Calculated properties

As3GaN4 (space group P3m1, No. 156); HISS; volume 13.6 Å3/atom
2H-barium nickelate (space group P63/mmc, No. 194); optB86b-vdW; volume 13.1 Å3/atom; vs experiment: volume = 13.20 Å³/atom (diffraction)
CdCN2 (cadmium cyanamide) (space group R-3m, No. 166); DFT-LDA; volume 12.5 Å3/atom; vs experiment: volume = 13.10 Å³/atom (diffraction)
Sc2Ag2AlIn (space group Pm, No. 6); PET-OMat-S (machine-learned potential); volume 20.2 Å3/atom
RhAlBr6 (space group C2); HSE06+D3; volume 27.4 Å3/atom
WP2 (tungsten diphosphide) (space group C2/m, No. 12), uniaxial strain ∥ [100]: +1.5%; SG4; volume 14.5 Å3/atom; vs experiment: unstrained WP2 (C2/m): volume = 14.60 Å³/atom (diffraction)
Cd4STe3 (space group Amm2, No. 38); HISS+SOC; volume 32.1 Å3/atom
TaVMo2 (space group Cmmm, No. 65); PET-OMat-S (machine-learned potential); volume 15.8 Å3/atom
CdBr3 (space group C2, No. 5); GGA-PBEsol; volume 36.1 Å3/atom
In3AlAs3Sb (space group R3m, No. 160); r²SCAN; volume 28.7 Å3/atom
PtPb3SeTe3 (space group R3m, No. 160); r²SCAN+rVV10; volume 28.9 Å3/atom
V5TaIr2 (space group P-4m2, No. 115); GGA-PBEsol; volume 13.9 Å3/atom
SnIn4S7 (space group P-3m1, No. 164); rVV10; volume 23.5 Å3/atom
SrAgI3Br3 (space group P1, No. 1); HSE; volume 44.1 Å3/atom
ScNi5 (space group Cmmm, No. 65); HSE (remark: doubtful); volume 12.3 Å3/atom; vs experiment: ScNi5 (P6/mmm): volume = 12.34 Å³/atom (diffraction)
La3CoSn (space group Pm-3m, No. 221), (111)-plane biaxial strain: +1.6%; DFT-LDA; volume 28.7 Å3/atom
AuNO2F6 (space group P2/m); r²SCAN+D3(BJ) (remark: doubtful); volume 12.9 Å3/atom
Ba2ZnPb (space group Fm-3m, No. 225); GGA-PBEsol; volume 35.5 Å3/atom
MgTl2S4 (space group R-3m, No. 166); r²SCAN+D3(BJ); volume 24.6 Å3/atom
In4AsP3 (space group Pm-3m, No. 221), uniaxial strain ∥ [110]: +1%; PET-OMat-S (machine-learned potential); volume 21.9 Å3/atom
Zr6C2O (space group P-31m, No. 162); MACE-MPA-0 (machine-learned potential); volume 16.8 Å3/atom
CdBeSSe (space group Pmn21, No. 31), (001)-plane biaxial strain: +1.6%; r²SCAN; volume 21.3 Å3/atom
Cd4HgZnS6 (space group P3m1); DFT-LDA; volume 23.3 Å3/atom
InAl3Sb4 (space group P-4m2, No. 115); DFT-LDA; volume 29.5 Å3/atom
TaSe2 (tantalum diselenide) (space group R-3m, No. 166), (0001)-plane biaxial strain: +2%; r²SCAN+D3(BJ); volume 23.1 Å3/atom; vs experiment: unstrained TaSe2 (P63/mmc): volume = 21.75 Å³/atom (diffraction)
Pd5In2Cu (space group I4/mmm, No. 139); HSE12; volume 15.7 Å3/atom
GeSi10C (space group P3m1, No. 156), (11-20)-plane biaxial strain: +0.75%; GGA-PBEsol; volume 18.8 Å3/atom
AlSb (aluminum antimonide) (space group P42/mnm, No. 136); HSE; volume 30.9 Å3/atom; vs experiment: AlSb (F-43m): volume = 28.86 Å³/atom (diffraction)
Ge5Sn (space group I-4m2, No. 119); PET-OMAD-S (machine-learned potential); volume 24.7 Å3/atom
K2SeS (space group P63mc, No. 186); AM05; volume 32.7 Å3/atom
Hf2N (space group P-3m1); AM05; volume 15.2 Å3/atom
W2MoB2 (space group P4/mbm, No. 127); SevenNet-0 (machine-learned potential); volume 11.6 Å3/atom